DFT results

CdZn2Te3 (Cc) was studied in evGW0@r2SCAN, where its calculated E_g equals 2.17 eV.
Within DFT-PBEsol, CrAu4 (C2/m) (+3% biaxial strain in the (001) plane) is found to have a net magnetic moment μ of 0.00 Bohr magnetons per atom.
In experiments on TaN (ε, hexagonal, P-62m), the density is 14.3 g/cm³. Within DFT-r2SCAN, tantalum nitride (#221) is found to have a D_calc of 12.83 g/cm^3, a mean nearest-neighbour distance of 2.115 Å, a lattice parameter a of 4.230 Å and a mean distance between the tantalum site and the 4 closest atoms of 2.115 Å.
Within DFT (LDA), Hf3TaO (Pm-3m) (remark: without LO-TO splitting) is found to have a highest phonon wavenumber at q = 0 (without LO–TO splitting) of 537 cm^-1.
KAuS (#63) was studied in vdW-DF3-opt2, where its heat of formation equals -0.82 eV/atom.
Within PET-OMat-S (machine-learned potential), LiTlHfF6 (P312) is found to have a c44 of 9.69 GPa, a VRH Poisson's ratio of 0.330, a speed of sound (longitudinal, polycrystalline) of 2.683 km/s, a S-wave velocity of the polycrystalline material of 1.351 km/s and a θ_D from the mean sound velocity of 172.8 K.
gallium vanadate (#13) was studied in OFR2 (remark: doubtful), where its hole eff. mass (directional harmonic avg.) equals 1.057 m_0.
Within DFT-HSE06, SrCaWMoO8 (I-4) is found to have a calculated direct band gap of 5.436 eV.
Within PET-OMat-S (machine-learned potential), Ba4Mg2PtAuSn4 (#44) is found to have a lowest optical phonon frequency at Γ (imaginary shown as negative) of 37.65 cm^-1.
In the lab, CsIO3 (R3m) shows a band gap of 4.2 eV (powder). CsIO3 (Pmn21) was studied in evGW0@r2SCAN, where its calculated E_g equals 4.70 eV.
Within DFT-PBEsol, VRuCoSi3 (#160) (+1% biaxial strain parallel to (0001)) is found to have a density of states within about 0.2 eV of the Fermi energy of 0.830 states/eV per atom, an E_strained − E_unstrained of 2.803 meV per atom and a mean biaxial stress (tension positive) of 2.655 GPa.
Within DFT-r2SCAN, LiMgHgSb (#216) is found to have a calculated E_g of 0.44 eV.
LaMo2Si2C (#123) (ε = +2.4% along [110], all other strain components zero) was studied in DFT-HSE06, where its lowest optical phonon frequency at Γ (imaginary shown as negative) equals 116.5 cm^-1.
Within DFT-HSE06, VAu2 (#71) (remark: not the ground state; doubtful: it relaxed to a cell whose proportions differ from the given one's by over 8%) is found to have a heat of formation of -0.28 eV/atom.
half-Heusler ZrPtSn (-3% strain applied along the [001] axis) was studied in BEEF-vdW, where its E_strained − E_unstrained equals 8.974 meV per atom and its stress along the uniaxial loading direction (positive for tension) equals -4.381 GPa.
Measurements on AgCrO2 (R-3m) find a volume of 11.90 Å³/atom (diffraction). silver chromite (#63) was studied in DFT-PBEsol, where its volume equals 11.5 Å3/atom.